Simulation summary

formula & symmetry & lab value & theory & result \\
\hline
KPt3AlO8 & Cm & - & r²SCAN shifted to the HSE06 gap & long-wavelength index of refraction 2.37; electronic dielectric constant 5.64; real part of the complex refractive index at 589 nm 2.49; birefringence in the long-wavelength limit 0.186; birefringence at 589 nm 0.208; Abbe's number 14 \\
Ga3MnCa2 & No. 194 & - & r²SCAN & principal EFG component Vzz at the Ca site 1.54 ×10²¹ V/m²; asymmetry parameter of the electric field gradient at Ca 0.11; abs(CQ) for Ca 1.52 MHz; highest-frequency Ca NQR line 0.326 MHz; principal EFG component Vzz at the Mn site -1.72 ×10²¹ V/m²; asymmetry parameter of the electric field gradient at Mn 0.03 \\
ordered Hg0.25Zn0.75S & No. 215 & - & r²SCAN shifted to the HSE06 gap & long-wavelength index of refraction 2.41; electronic dielectric constant 5.79; real part of the complex refractive index at 589 nm 2.58; direct-transition absorption onset at α = 1 × 10⁴ cm⁻¹ 2.41 eV; calculated E_onset − Eg 0.02 eV; direct-transition absorption onset at α = 10 × 10⁴ cm⁻¹ 3.57 eV \\
AcIn2KI6 & No. 146 & - & r²SCAN+rVV10 & occupation n_5f per Ac atom 0.4; DOS-weighted average of E − E_VBM over occupied Ac 5f states -1.93 eV; occupation n_5p per I atom 5.3; DOS-weighted average of E − E_VBM over occupied I 5p states -2.13 eV \\
AgLa2LiO2Se2 & No. 115 & - & r²SCAN & ab-plane hole mass 0.58 m_0; m*h,∥c 2.0 m_0 \\
Ag2IrSc3 & No. 65 & - & r²SCAN & E_form -0.57 eV/atom \\
PtCu4Au2 & I4/mmm & - & r²SCAN & average imaginary part of the interband relative permittivity (800–2500 nm) 40 \\
Al2GaTi & No. 139 & - & r²SCAN & dNN(Al–Al) 2.68 Å; closest Ti–Ga contact distance 2.68 Å \\
Pt2Mg9Ba & No. 141 & - & r²SCAN & Fermi-level DOS including spin-orbit effects 0.57 per eV per atom \\
SnVFe2 & No. 225 & - & r²SCAN & Fe 3d projected DOS at the Fermi level (states/eV per Fe atom) 0.58; V 3d projected DOS at the Fermi level (states/eV per V atom) 0.49; Sn 5s projected DOS at the Fermi level (states/eV per Sn atom) 0.010; Sn 5p projected DOS at the Fermi level (states/eV per Sn atom) 0.12 \\
C7H8N2O3 & Pnma & - & r²SCAN + SOC & VB spin splitting 0.00 meV; α (VB spin splitting) 0.00 eV Å; spin-splitting energy ΔE (CB) 0.00 meV; spin-splitting coefficient αCB 0.00 eV Å \\
Ga2CoGd & No. 65 & - & r²SCAN & occupation n_4s per Ga atom 1.1; mean energy of the filled gallium 4s states measured from the Fermi level -6.64 eV; occupation n_4p per Ga atom 2.3; mean energy of the filled gallium 4p states measured from the Fermi level -2.74 eV \\
InAg6Mg & No. 38 & - & r²SCAN & σ_abs/V for a small spherical nanoparticle in water at λ = 400–700 nm 24 μm²/μm³; σ_abs/V for a small spherical nanoparticle in water at λ = 700–1350 nm 1.3 μm²/μm³ \\
MgFe4P4O16 & No. 1 & - & r²SCAN+U shifted to the HSE06 gap & calculated E_onset − Eg 0.04 eV; direct-transition absorption onset at α = 10 × 10⁴ cm⁻¹ 4.11 eV; coefficient of direct absorption for 589 nm light 0.56 per μm; ideal PCE at 0.5 μm absorber thickness (direct transitions only) 7.4 % \\
SrLaAgTe2Se & Cmcm & - & r²SCAN+rVV10 & principal EFG component Vzz at the Ag site -1.78 ×10²¹ V/m²; asymmetry parameter of the electric field gradient at Ag 0.81; principal EFG component Vzz at the Sr site -2.16 ×10²¹ V/m²; asymmetry parameter of the electric field gradient at Sr 0.26; abs(CQ) for Sr 15.9 MHz; highest-frequency Sr NQR line 2.64 MHz \\
La2Pt2Ge & Immm & - & r²SCAN & G-modulus 30.8 GPa; Young's modulus E 84.3 GPa; Poisson's ratio ν 0.37; crystallographic density Dx 10.8 g cm⁻³; inverse volume compressibility 105 GPa; A^U 0.43 \\
Ag5BiO4 & P21/c & - & r²SCAN shifted to the HSE06 gap & refractive index approximately perpendicular to (001) at a wavelength of 589 nm 2.84; RI at 589 nm (along b) 2.87; refractive index at 589 nm in a direction 7° from the a axis 2.90 \\
RbH5P2O8 & C2/c & - & r²SCAN & conduction-band effective mass 0.52 m_0 \\
Cr2Rb5S6 & No. 15 & - & r²SCAN+rVV10 & convex hull distance ΔE_hull 68 meV per atom; crystal binding energy relative to isolated atoms 3.50 eV/atom; crystallographic density Dx 2.87 g cm⁻³ \\
VOF & P21/c & - & r²SCAN+U & valence band effective density of states Nv at 300 K 7.6e+20 cm⁻³; energy separation to the next valence band of the same spin 0.00 eV; absolute VBM↑–VBM↓ separation 2.59 eV \\
Pb2Y & No. 63 & volume 27.77 Å³/atom (diffraction) & r²SCAN & atomic volume 28.5 A^3/atom \\
Ag2Sc7Te2 & No. 44 & - & r²SCAN & atomic volume 23.3 A^3/atom \\
CrRhAl5 & P4/mmm & - & r²SCAN & g(EF) 0.34 per eV per atom \\
Ga2CuY & No. 63 & - & r²SCAN & colour parameter L* 73; a* value 0.00; CIELAB b* 2; colour coordinate C* (CIELAB) 2 \\
Rh5Ir4Zn & P4/mmm & - & r²SCAN & interband part of Im ε(ω) at a photon energy of 0.5 eV 239; interband part of Im ε(ω) at a photon energy of 0.75 eV 97; interband part of Im ε(ω) at a photon energy of 1 eV 61; interband part of Im ε(ω) at a photon energy of 1.25 eV 50; interband part of Im ε(ω) at a photon energy of 1.5 eV 42; interband part of Im ε(ω) at a photon energy of 2 eV 36 \\
Ir2Mg3La & No. 12 & - & r²SCAN & single-crystal elastic constant C46 3.6 GPa \\
ZnIr2Ca2Ge3 & No. 8 & - & r²SCAN & single-crystal elastic constant C46 1.6 GPa \\
C5H6Br2N2 & Cmce & - & r²SCAN+rVV10 & single-crystal elastic constant C11 20.5 GPa; single-crystal elastic constant C12 3.8 GPa; single-crystal elastic constant C13 2.3 GPa; single-crystal elastic constant C22 46.7 GPa; single-crystal elastic constant C23 18.8 GPa; single-crystal elastic constant C33 34.2 GPa \\
Li8As2Po & No. 71 & - & r²SCAN & calculated smallest same-k valence-to-conduction gap with SOC 1.84 eV \\
Fe4TaZr3 & No. 123 & - & r²SCAN & incompressibility 152 GPa \\
TlReF6 & C2/m & - & r²SCAN & electron effective mass for density of states calculations 11 m_0; conduction-band effective DOS at 300 K 9.1e+20 cm⁻³; energy separation to the next conduction band of the same spin 3.50 eV; energy separation to the opposite-spin conduction band minimum 0.83 eV; hole effective mass 5.6 m_0; hole DOS effective mass 7.3 m_0 \\
Ag2La6CN & No. 14 & - & r²SCAN & La 5d projected DOS at the Fermi level (states/eV per La atom) 1.03; La 4f projected DOS at the Fermi level (states/eV per La atom) 0.069; Ag 4d projected DOS at the Fermi level (states/eV per Ag atom) 0.068; C 2p projected DOS at the Fermi level (states/eV per C atom) 0.18; N 2p projected DOS at the Fermi level (states/eV per N atom) 0.075 \\